DFT results

Measurements on unstrained Ba2TiOF6 (Cc) find a volume of 15.49 Å³/atom (diffraction).
Q: What does PET-OMat-S (machine-learned potential) give for Ba2TiOF6 (Cc) (+1.5% uniaxial strain along [010])?
A: The average volume per atom is 16.2 Å3/atom.

Q: What does PET-OMat-S (machine-learned potential) give for FeGe2Te2Se (P1) (remark: not the ground state)?
A: The arithmetic mean of the Voigt and Reuss shear moduli is 15.38 GPa, the E_VRH is 39.35 GPa, the Poisson's ratio ν_H in the Hill approximation is 0.279, the longitudinal acoustic velocity (polycrystalline average) is 2.917 km/s, the polycrystalline transverse sound velocity is 1.615 km/s and the Debye temperature (elastic) is 182.9 K.